Simulation summary

DFT (PBEsol) run on AgCuTa2O6 [R32], -0.5% uniaxial strain along [0001] finished: V/N = 11.4 Å³/atom
DFT (PBE) run on ordered Nb0.5Ta0.5C [#123] finished: V/N = 11.2 Å³/atom
DFT (PBE) run on In2GaAlP4 [Cm] finished: V/N = 23.5 Å³/atom
PET-OMat-S (machine-learned potential) run on Ca3Cu2O4Cl2 [#139] finished: V/N = 14.9 Å³/atom
DFT-LDA run on CuInPI [I212121], +3% biaxial strain in the (100) plane finished: V/N = 26.2 Å³/atom
GFN1-xTB (tight binding) run on V3CN2 [#12] finished: V/N = 8.4 Å³/atom
vdW-DF2 run on RuIrO4 [Cmmm], -2.25% biaxial strain in the (100) plane finished: V/N = 11.1 Å³/atom
DFT (PBEsol) run on calcium zinc oxide CaZn3O4 [#38] finished: V/N = 13.6 Å³/atom
DFT (PBEsol) run on WSiC2 [#122], (001)-plane biaxial strain: +2% finished: V/N = 11.7 Å³/atom
PET-OMat-S (machine-learned potential) run on ordered In0.75Ga0.25N [#156], +0.8% [0001] uniaxial strain finished: V/N = 15.1 Å³/atom
DFT (PBEsol) run on ruthenium cobalt titanium silicide RuCo2TiSi8 [#123] finished: V/N = 13.9 Å³/atom
DFT (PBE) run on ruthenium cobalt silicide RuCo3Si4 [#146] finished: V/N = 11.6 Å³/atom
PET-MAD-S 1.6 (machine-learned potential) run on Hf2MoCN2 [P3m1] finished: V/N = 11.4 Å³/atom
DFT (PBEsol) run on WRuN [P4/nmm], +2.4% uniaxial strain along [100] finished: V/N = 11.5 Å³/atom
r2SCAN+D3(BJ) run on TiPt3SSe7 [Pm], +0.8% uniaxial strain along [010] finished: V/N = 21.4 Å³/atom
PET-OMat-S (machine-learned potential) run on hafnium tantalum palladium silicide HfTaPd2Si4 [#6] finished: V/N = 15.9 Å³/atom
MACE-MPA-0+D3(BJ) (machine-learned potential) run on CaZnO2 [R3m] finished: V/N = 14.8 Å³/atom
PBE+U run on RbK2GdS3 [P213] finished: V/N = 30.1 Å³/atom
DFT (PBEsol) run on yttrium aluminum silicide Y2AlSi2 [#71], +4.5% [010] uniaxial strain finished: V/N = 20.3 Å³/atom; vs expt.: unstrained Y2AlSi2 (Immm): volume = 20.17 Å³/atom (diffraction)
r2SCAN+rVV10 run on tantalum nitride TaN [#186] finished: V/N = 12.9 Å³/atom; vs expt.: TaN (P6/mmm): volume = 11.28 Å³/atom (diffraction)
r2SCAN+rVV10 run on barium hafnium titanium oxide Ba3HfTi2O9 [#99] finished: V/N = 13.3 Å³/atom
MACE-MPA-0 (machine-learned potential) run on iron nickel boride FeNiB2 [#119] finished: V/N = 7.8 Å³/atom
r2SCAN meta-GGA run on Sn2C3Si3 [Cm], +0.75% uniaxial strain along [001] finished: V/N = 15.4 Å³/atom
DFT (PBEsol) run on palladium nickel germanide PdNiGe2 [#31], +1.5% [001] uniaxial strain finished: V/N = 14.6 Å³/atom
DFT-LDA run on scandium carbide Sc4C3 [#166] finished: V/N = 15.2 Å³/atom
PET-OMAD-S (machine-learned potential) run on V5CN4 [#166], (11-20)-plane biaxial strain: +2% finished: V/N = 8.7 Å³/atom
DFT (PBE) run on technetium nitride TcN [#194], (0001)-plane biaxial strain: +1.2% finished: V/N = 9.8 Å³/atom
optB88-vdW run on calcium zinc nitride Ca2ZnN2 [#139], +2.4% [110] uniaxial strain finished: V/N = 16.2 Å³/atom; vs expt.: unstrained Ca2ZnN2 (I4/mmm): volume = 16.26 Å³/atom (diffraction)
MACE-MPA-0 (machine-learned potential) run on silver sulfide Ag8S [#71] finished: V/N = 20.0 Å³/atom
PBE+U run on hexagonal RbNiF3 [#194] finished: V/N = 14.7 Å³/atom; vs expt.: volume = 14.09 Å³/atom (diffraction)
DFT-LDA run on intermetallic WCu [#166] finished: V/N = 13.6 Å³/atom
DFT (PBE) run on CuPt-ordered In0.5Ga0.5As finished: V/N = 26.7 Å³/atom